Calculated properties

crystal  space group  case  theory  remark  result  experiment
Ga$_6$HfTi$_5$  Immm  -  HSE06  doubtful: it includes the strain energy of another functional's geometry  formation energy from the elements -0.51 eV/atom  -
CuNi3Sn2Sb  Cm  neutral Cu vacancy, 35-atom cell  LDA  -  density of electronic states g(E) within roughly 0.4 eV on either side of the Fermi level 0.495 states/eV per atom  -
manganese carbonate (MnCO₃)  P2/c, monoclinic  Ge_C, 1-in-6 replacement  HISS  not the ground state  calculated largest energy gap near the Fermi level 5.222 eV; calculated occupied-unoccupied gap 5.222 eV; net spin magnetic moment per cell 30 μB; largest atomic spin magnetic moment 4.466 μB  -
ScZn$_8$Zr$_3$  P3m1  Mg dopant on a Zr site (next to 12 Zn and 4 Zr), sublattice concentration 1/9  r2SCAN+SOC  -  ΔE$_{sub}$ 0.47 eV  -
Al$_5$NbNi$_2$  I4/mmm  -  r²SCAN  -  calculated bandgap 0.00 eV  -
AgPRb$_2$S$_4$ (100)  P$\bar{1}$  11.5 Å thin film  HSEsol  -  electron affinity χ 1.39 eV  -
Hf3Ge2  P4/mbm  Mo substituting for Ge, 1 in 12  r²SCAN  -  density of electronic states g(E) within roughly 0.4 eV on either side of the Fermi level 0.592 states/eV per atom  -
Pt$_3$RuY$_4$  P4/mmm  neutral antisite Ru on the Y sublattice (14-fold site), 32-atom cell, chemical potentials of the pure elements  vdW-DF2  doubtful: it includes the strain energy of another functional's geometry  formation energy 2.89 eV  -
AcSe$_2$Tl (11$\bar{2}$0)  R$\bar{3}$m  4.5 Å thin film  PBEsol  -  electron affinity χ 2.43 eV  -
CuMoO4-III  P-1  Li substituting for Mo, 1 in 4  r2SCAN+rVV10  not the ground state; doubtful: it includes the strain energy of another functional's geometry  ΔE$_{sub}$ 8.22 eV  -
PdPtSi$_2$ (010)  P2$_1$/m  5.3 Å thin film  r²SCAN  -  density of electronic states g(E) within roughly 0.2 eV on either side of the Fermi level 0.390 states/eV per atom  -
YAgS2  Pnma  neutral Y vacancy, 32-atom cell, from the pure elements  PBEsol  -  formation energy 7.71 eV  -
Cl$_6$InRbSn (11$\bar{2}$0)  P312  10.6 Å thin film  PBEsol  -  ionization potential 6.66 eV  -
Ti6Sn2O  Fm-3m  -  SG4  -  density of electronic states g(E) within roughly 0.4 eV on either side of the Fermi level 1.140 states/eV per atom  -
Ta3W2Mo  P2/m  (100) surface, 8.4 Å film  PBEsol  -  density of electronic states g(E) within roughly 0.2 eV on either side of the Fermi level 0.924 states/eV per atom  -
BeSe$_2$  Pa$\bar{3}$  -  r²SCAN  -  average volume per atom 17.4 Å^3/atom  -
Be$_2$O$_7$SiY$_2$ (100)  P$\bar{4}$2$_1$m  10.9 Å thin film  HSE06  -  calculated bandgap 5.56 eV  -
AlGa$_2$Rh$_4$Y  R$\bar{3}$m  neutral vacant Rh site (14-fold site), 32-atom cell, chemical potentials of the pure elements  SOGGA  doubtful: it includes the strain energy of another functional's geometry  formation energy 2.34 eV  -
AgLaY$_4$  P4/mmm  Cu dopant on an Ag site, sublattice concentration 1/4  PBEsol  -  ΔE$_{sub}$ 0.31 eV  -
indium(III) telluride (In$_2$Te$_3$)  R$\bar{3}$c  (0001) surface, 10.0 Å thin film  r²SCAN  -  surface formation energy 0.01 J/m²  -
MoRh$_8$Ta  Cmmm  -  RPA@r2SCAN  -  formation energy from the elements -0.15 eV/atom  -
CdTe  Pbca  (010) surface, 4.6 Å film  WC  doubtful: it includes the strain energy of another functional's geometry  surface formation energy 0.16 J/m²  -
Cu$_3$NiSi$_4$Zr$_2$  P$\bar{4}$m2  Pd dopant on a Cu site (site 1 of 3), sublattice concentration 1/12  PBEsol  -  ΔE$_{sub}$ -0.54 eV  -
AgCu$_2$S$_8$Ti$_3$  R$\bar{3}$m  -  r²SCAN  -  average volume per atom 18.3 Å^3/atom  -
CSnV$_2$ MAX phase (11$\bar{2}$0)  -  4.6 Å thin film  HISS  doubtful: it includes the strain energy of another functional's geometry  surface formation energy 2.07 J/m²  -
Y4TeSSe4  Cm  -  PET-MAD-S 1.6 (machine-learned potential)  -  formation energy from the elements -2.16 eV/atom  -
La$_2$MoO$_6$  I4$_1$/acd  -  HSE06  -  calculated largest energy gap near the Fermi level 4.009 eV; calculated occupied-unoccupied gap 4.009 eV  optical gap = 3.65 eV (at an unstated temperature, by reflection spectroscopy, on a powder)
Mo4Se5Te3  Cm  -  LDA  doubtful: it includes the strain energy of another functional's geometry  formation energy from the elements -0.55 eV/atom  -
CuTaZn$_2$  -  (110) thin film, around 8 angstroms thick, outermost copper swapped out for gold  PBEsol  -  density of electronic states g(E) within roughly 0.2 eV on either side of the Fermi level 0.381 states/eV per atom  -
CaNi4Au8  C2/m  neutral Au interstitial, 26-atom cell  r2SCAN+rVV10  doubtful: a label or description may not fit the structure that was computed  density of electronic states g(E) within roughly 0.4 eV on either side of the Fermi level 0.655 states/eV per atom  -
CoIn$_3$  P4$_2$/mnm  -  PET-OMat-S (machine-learned potential)  -  formation energy from the elements -0.03 eV/atom  -
Fr$_2$Se$_3$ (110)  Cmc2$_1$  6.5 Å thin film  TASK  -  electron affinity χ 1.34 eV  -